How well do first-principles methods describe Ba3CrO5 (I4/mcm)?

Lattice constant c
- calculated, PBE+U: 11.82 Å
- calculated, r2SCAN meta-GGA: 11.72 Å
- experiment: 11.67 Å (Guinier powder XRD)

Lattice constant a
- calculated, PBE+U: 7.354 Å
- calculated, r2SCAN meta-GGA: 7.284 Å
- experiment: 7.303 Å (Guinier powder XRD)